beta-SbO2 (C2/c): theory against experiment

Volume: calculated: PET-OMat-S (machine-learned potential) 13.45 Å³/atom; DFT-LDA 12.39 Å³/atom; SevenNet-0 (machine-learned potential) 13.65 Å³/atom; PET-OMAD-S (machine-learned potential) 12.8 Å³/atom; PET-MAD-S 1.6 (machine-learned potential) 12.87 Å³/atom; r²SCAN+SOC 12.88 Å³/atom; HSE06 hybrid DFT 12.89 Å³/atom; r2SCAN meta-GGA 12.88 Å³/atom; LAK 13.15 Å³/atom; PW91 13.48 Å³/atom; r²SCAN+D3 12.68 Å³/atom; DFT (PBE) 13.74 Å³/atom; DFT (PBEsol) 12.76 Å³/atom; PET-OMat-S+D3(BJ) (machine-learned potential) 12.86 Å³/atom | experiment: 12.66 Å³/atom (diffraction); 12.66 Å³/atom (diffraction)
Bulk modulus: calculated: r2SCAN meta-GGA 103 GPa; r²SCAN+rVV10 109 GPa; DFT (PBEsol) 92.36 GPa | experiment: 105 GPa (powder, 296 K, synchrotron XRD in a diamond anvil cell)